Task: estimate the LDA (VWN) result for HfPtS4 (P2/m) (under biaxial strain of -0.8% in the (001) plane) (remark: doubtful: it includes the strain energy of another functional's geometry).
Answer: total energy per atom referenced to zero strain -1.506 meV atom⁻¹

Q: What does PBEsol give for BaAu5 (P6/mmm)?
A: The formation energy from the elements is -0.44 eV atom⁻¹.

Task: estimate the LDA result for β-Si3N4 (P63/m) (started as P63) (remark: doubtful: it includes the strain energy of another functional's geometry).
Answer: total energy with respect to the I-43d structure -77.16 meV atom⁻¹

Task: estimate the PBE result for hexagonal CdS (under biaxial strain of +1.5% in the (0001) plane) (remark: without LO-TO splitting).
Answer: top zone-centre optical mode 275 cm-1
In the lab, CdS (F-43m) shows a highest zone-centre phonon of 246 cm⁻¹ (film, 4.1 nm, 100 K, in situ resonant Raman).

Q: What does r2SCAN give for triclinic CuWO4?
A: The maximum spin magnetic moment on a single atom is 0.685 μ_B.
As measured, it has an ordered moment of 0.67 μB (triclinic cuproscheelite, for Cu).

Task: estimate the PBE result for LaNdCuO4 (I4mm) (-2.4% uniaxial strain along [110]).
Answer: maximum spin magnetic moment on a single atom 2.667 μ_B and uniaxial stress (+ tensile, − compressive) -6.466 GPa

Q: What does GLLB-SC give for MgZnSiO4 (C2/m) (-2% strain applied along the [010] axis)?
A: The electron effective mass m* is 0.43 m_e.

Q: What does r2SCAN give for 2H-CuInO2 (P63/mmc)?
A: The V/N is 13.7 Å³/atom.
In the lab, CuInO2 (R-3m) shows a volume of 13.60 Å³/atom (diffraction).

Q: What does LDA give for Y2Sc2GaN5 (R3m)?
A: The electron effective mass m* is 0.28 m_e.

Q: What does r2SCAN give for Sr2Cu3O4Cl2 (I4/mmm) (keeping the Sr2Cu3O4Br2 lattice) (remark: doubtful)?
A: The DOS within ~0.4 eV of EF is 0.176 states/eV per atom and the maximum spin magnetic moment on a single atom is 0.620 μ_B.
Experiment gives unstrained Sr2Cu3O4Cl2 (I4/mmm) an ordered moment of 0.8 μB (single crystal, for Cu, 10 K, neutron diffraction).

Q: What does LDA give for wurtzite AlN (P63mc) (-1.6% biaxial strain in the (0001) plane)?
A: The frequency of the lowest Γ-point optical mode (negative values denote imaginary frequencies) is 231.1 cm-1.

Task: estimate the PBEsol result for MnFeNi6 (P4/mmm) (ε_biax = +2.4% in the (110) plane, all other strains zero).
Answer: magnetization M 1.26 μ_B/atom

Q: What does PBEsol+D3(BJ) give for SrCd2Ge2 (I4/mmm) (keeping the SrZn2Ge2 lattice)?
A: The DOS within ~0.2 eV of EF is 0.315 states/eV per atom.

Task: estimate the PET-OMAD-S (machine-learned potential) result for orthorhombic perovskite BaTiO3 (under biaxial strain of +2% in the (100) plane).
Answer: total energy per atom referenced to zero strain 4.379 meV atom⁻¹ and average in-plane stress (σxx + σyy)/2 (tensile > 0) 2.570 GPa

Task: estimate the WC result for Ti2NbN3 (Immm) (remark: doubtful: it includes the strain energy of another functional's geometry).
Answer: formation energy from the elements -1.66 eV atom⁻¹

Q: What does PET-MAD-S 1.6 (machine-learned potential) give for HfZr3CN3 (R3m) (-1.2% biaxial strain in the (0001) plane)?
A: The V/N is 12.1 Å³/atom.

Task: estimate the SCAN result for TaMoC2 (R-3m).
Answer: DOS within ~0.2 eV of EF 0.418 states/eV per atom and ⟨vF⟩ 6.180 10⁵ m/s

Q: What does revTPSS give for In4BSc3N8 (P3m1)?
A: The V/N is 14.3 Å³/atom.

Task: estimate the PBEsol result for CdZnSSe (Pmc21).
Answer: unit cell dimension a 3.994 Å, b-axis lattice constant 7.043 Å, unit cell dimension c 6.668 Å, density 5.114 g/cm^3, mean NN distance 2.418 Å and distance from cadmium to the closest atom in its first coordination shell 2.526 Å

Q: What does r2SCAN give for Rb2WBr6 (Fm-3m)?
A: The DOS within ~0.2 eV of EF is 1.189 states/eV per atom, the VRH shear modulus G is 7.59 GPa, the isotropic Young's modulus in the Voigt–Reuss–Hill (VRH) scheme is 19.53 GPa, the c11 is 21.80 GPa, the c12 is 11.98 GPa and the c44 is 10.17 GPa.

Task: estimate the r2SCAN+D3(BJ) result for Sn2ZnO3 (P4/nmm) (at 1 GPa).
Answer: V/N 16.4 Å³/atom

Task: estimate the PET-MAD-S 1.6 (machine-learned potential) result for Ti4W3IrSi8 (Pm) (+2% strain applied along the [010] axis) (remark: doubtful: it relaxed to a cell whose proportions differ from the given one's by over 8%).
Answer: V/N 14.3 Å³/atom

Q: What does r2SCAN+D3(BJ) give for TiSn3Se8 (P2/m) (under biaxial strain of +2.25% in the (100) plane)?
A: The V/N is 25.9 Å³/atom.

Task: estimate the PBEsol result for PbCd5S3Se3 (Cm) (strained +1.5% in shear between [100] and [010]).
Answer: mean NN distance 2.570 Å, distance from lead to the closest atom in its first coordination shell 2.729 Å and longest Pb–neighbour distance in the first coordination sphere 2.920 Å

Task: estimate the MACE-MPA-0+D3(BJ) (machine-learned potential) result for alpha-Li2O (under biaxial strain of -1.6% in the (111) plane).
Answer: total energy per atom referenced to zero strain 2.400 meV atom⁻¹ and average in-plane stress (σxx + σyy)/2 (tensile > 0) -3.127 GPa

Task: estimate the GW (G0W0@PBE) result for Ga2TeSe (P3m1) (-0.8% biaxial strain in the (0001) plane).
Answer: calculated Eg^dir 1.147 eV
When GaTe0.5Se0.5 (alloy, monoclinic, C2/m) is measured, the band gap is 1.8 eV (nanostructure, photoluminescence).

Q: What does LDA give for MnPtSb (F-43m)?
A: The formation energy from the elements is -0.13 eV atom⁻¹.

Task: estimate the HSE06@PBE result for Mg2SSe (P4/mmm) (uniaxially strained by +1.5% along [110], zero transverse strain).
Answer: calculated E_gap 3.07 eV

Task: estimate the PBEsol result for SiC (P63/mmc).
Answer: DOS within ~0.2 eV of EF 0.123 states/eV per atom and total energy with respect to the Cm structure 443.7 meV atom⁻¹

Task: estimate the PBE result for Fe2PtNi (Cmmm) (-2% strain applied along the [001] axis).
Answer: longest Ni–neighbour distance in the first coordination sphere 2.623 Å and average strain perpendicular to the loading direction 0.471 %

Task: estimate the rev-vdW-DF2 result for TiSn2S6 (P-3m1) (at 3 GPa).
Answer: V/N 20.2 Å³/atom

Task: estimate the PET-MAD-S 1.6 (machine-learned potential) result for InGaAsSb (Pmm2) (+3% biaxial strain in the (001) plane) (remark: without LO-TO splitting).
Answer: top zone-centre optical mode 216 cm-1